[r2SCAN+rVV10] Ba2Pt2BCl2 (I4/mmm, #139): ΔE_f = -1.7 eV/atom
[r2SCAN+rVV10] CsTaN2 (I-42d, #122): ΔE_f = -1.2 eV/atom
[r2SCAN+rVV10] Y2CuO2I3 (P4/nmm, #129): ΔE_f = -2.3 eV/atom
[r2SCAN+rVV10] La2YRh2 (R-3, #148): ΔE_f = -0.7 eV/atom
[DFT (r2SCAN)] Sr2AlNbO6 (R-3m, #166): ΔE_f = -3.3 eV/atom
[DFT (r2SCAN)] Ruddlesden–Popper antiperovskite Li7O2Br3: ΔE_f = -1.8 eV/atom
[r2SCAN+rVV10] LiMgPtSb (F-43m, #216): ΔE_f = -0.6 eV/atom
[DFT (r2SCAN)] LaBiUO6 (P3m1, #156): ΔE_f = -2.9 eV/atom
[DFT (r2SCAN)] NaInO2 (R-3m, #166): ΔE_f = -1.9 eV/atom
[DFT (r2SCAN)] ordered Cs0.5Li0.5H (Pmna, #53): ΔE_f = -0.3 eV/atom
[DFT (r2SCAN)] AlOCl (Pmmn, #59): ΔE_f = -2.6 eV/atom; vs experimental value: formation enthalpy = -794.8 kJ/mol, or -2.746 eV/atom (powder, 298 K, solution calorimetry)
[DFT (r2SCAN)] Li2CaSiO4 (I-42m, #121): ΔE_f = -2.9 eV/atom
[r2SCAN+rVV10] monoclinic InGaO3: ΔE_f = -2.0 eV/atom
[DFT (PBEsol)] Pd5SnS (P4/mmm): ΔE_f = -0.4 eV/atom
[HSE06+D3] AgAlI4 (I-42m, #121): ΔE_f = -0.6 eV/atom
[DFT (r2SCAN)] Na2S2O3 (Pnma): ΔE_f = -1.5 eV/atom; vs experimental value: Na2S2O3 (monoclinic, P21/c): formation enthalpy = -1.654 eV/atom (298 K)
[DFT (PBE)] LaAg2 (Imma, #74): ΔE_f = -0.3 eV/atom
[DFT (r2SCAN)] Rh4P3Te5 (Pm): ΔE_f = -0.5 eV/atom
[DFT (r2SCAN)] Sr2Ru2Al (Cmce): ΔE_f = 0.0 eV/atom
[DFT (r2SCAN)] ZrGeSi (Cmcm): ΔE_f = -0.6 eV/atom
[DFT (r2SCAN)] U2N2Te (P-3m1, #164): ΔE_f = -1.6 eV/atom
[DFT (PBEsol)] PbHfO3 (Pbam, #55): ΔE_f = -2.6 eV/atom
[r2SCAN+rVV10] Tl3NbSe4 (I-43m, #217): ΔE_f = -0.7 eV/atom
[DFT (r2SCAN)] UCu4Al8 (I4/mmm, #139): ΔE_f = -0.3 eV/atom